Q: What does PET-MAD-S 1.6 (machine-learned potential) give for Ti5CN4 in R-3m?
A: The mean atomic volume is 9.7 Å^3/atom.

Q: What does DFT-PBEsol give for Y2Sc3In2N7 in R3m (-0.5% equibiaxial strain in (0001))?
A: The mean atomic volume is 12.4 Å^3/atom.

Q: What does PET-OMAD-S (machine-learned potential) give for In5AlP5As in P3m1 (+1.6% [1-100] uniaxial strain)?
A: The E(ε) − E(0) is 1.699 meV per atom and the longitudinal stress in uniaxial tension (+) or compression (−) is 1.355 GPa.

Task: estimate the DFT-PBEsol result for MgCd2ZnSe4 in R3m.
Answer: elastic modulus C13 36.71 GPa, elastic modulus C33 89.65 GPa, elastic modulus C44 14.53 GPa, ν_VRH 0.354, longitudinal sound speed in the polycrystalline material 3.899 km/s and shear sound speed (polycrystalline) 1.856 km/s

Task: estimate the DFT-HSE06 result for a 2D sheet of Zr2S3Se (under an in-plane biaxial strain of -0.8%).
Answer: ionisation energy 7.28 eV

Task: estimate the DFT-PBEsol result for La3YTi4O12 in Im-3m.
Answer: DOS within ~0.4 eV of E_F 0.388 states/eV per atom

Q: What does RPBE give for rocksalt CrN (remark: not the ground state)?
A: The incompressibility is 206 GPa.
Experimentally, it has a bulk modulus of 257 GPa (powder, 300 K, synchrotron X-ray diffraction in a large-volume press).

Q: What does PET-OMat-S (machine-learned potential) give for Sc3V3Tl2C2 in P-4m2 (+1% equibiaxial strain in (110))?
A: The E(ε) − E(0) is 2.320 meV per atom and the mean in-plane stress σ_∥ (positive = tensile) is 2.257 GPa.

Q: What does PBE+D3 give for SnO2 in P63mc (+1.5% biaxial strain in the (0001) plane)?
A: The E(ε) − E(0) is 5.370 meV per atom and the mean in-plane stress σ_∥ (positive = tensile) is 4.288 GPa.

Q: What does DFT-PBE give for Zr3TiO8 in Amm2?
A: The mean atomic volume is 11.3 Å^3/atom.

Q: What does SevenNet-0 (machine-learned potential) give for CoRuGeSi in Pmn21?
A: The enthalpy of formation is -0.42 eV/atom.

Q: What does SevenNet-l3i5 (machine-learned potential) give for Cd2SSe in P3m1 (under an applied pressure of 1.5 GPa)?
A: The lowest q = 0 optical phonon frequency ν_opt (minus sign if imaginary) is 35.42 cm⁻¹.

Q: What does DFT-PBE give for Al2InN3 in P-3m1 (-2% equibiaxial strain in (0001))?
A: The a-axis length is 2.967 Å, the cell parameter along the c axis is 7.564 Å, the mass per unit volume is 6.072 g cm⁻³, the ⟨d_NN⟩ is 2.087 Å, the minimum first-shell coordination distance d_min of Al is 2.043 Å and the longest Al bond length in the first coordination shell is 2.076 Å.

Task: estimate the DFT-PBE result for CeYAl4 in F-43m.
Answer: mass per unit volume 4.502 g cm⁻³, ⟨d_NN⟩ 2.954 Å, a-axis length 7.922 Å and mean distance d_avg of the 16 nearest atoms from the Ce site 3.320 Å

Q: What does DFT-r2SCAN give for Mn3Sb4O6F6 in I-43m?
A: The net magnetic moment μ is 0.26 μB per atom.

Task: estimate the DFT-PBE result for delta-WN in P-6m2 (at 16 GPa).
Answer: lowest q = 0 optical phonon frequency ν_opt (minus sign if imaginary) 491.6 cm⁻¹

Q: What does DFT-PBEsol give for WPt3 in I4/mmm?
A: The calculated band gap E_g is 0.00 eV.

Task: estimate the DFT-r2SCAN result for anatase TiO2 in I41/amd.
Answer: directionally averaged hole effective mass (harmonic mean) 1.506 m0
In experiments on TiO2 (I41/amd), the hole mass is 0.8 m_e (anatase).

Task: estimate the HSE06@PBE result for ZnO in P42/mnm.
Answer: calculated band gap E_g 2.59 eV
As measured, ZnO (P63mc) has a band gap of 3.34 eV.

Task: estimate the Stillinger-Weber (force field) result for Cd2ZnSeTe2 in P3m1 (+1.5% equibiaxial strain in (0001)).
Answer: mean atomic volume 30.5 Å^3/atom

Q: What does DFT-PBE give for Sr2BiTaO6 in I4/m?
A: The directionally averaged hole effective mass (harmonic mean) is 0.468 m0.

Q: What does DFT-PBEsol give for γ-Nb4N3 in I4/mmm (+2% equibiaxial strain in (001))?
A: The mean atomic volume is 12.0 Å^3/atom.

Q: What does DFT-PBEsol give for LaRuSi in P4/nmm (-4.5% equibiaxial strain in (001))?
A: The a-axis length is 4.020 Å, the cell parameter along the c axis is 7.385 Å, the mass per unit volume is 7.459 g cm⁻³, the ⟨d_NN⟩ is 2.605 Å, the minimum first-shell coordination distance d_min of Ru is 2.377 Å and the longest Ru bond length in the first coordination shell is 2.377 Å.
When unstrained LaRuSi (P4/nmm) is measured, a = 4.211, c = 7.078 Å (diffraction).

Q: What does PBE+D3(BJ) give for ScTaSe2Te2 in P-6m2?
A: The enthalpy of formation is -0.71 eV/atom.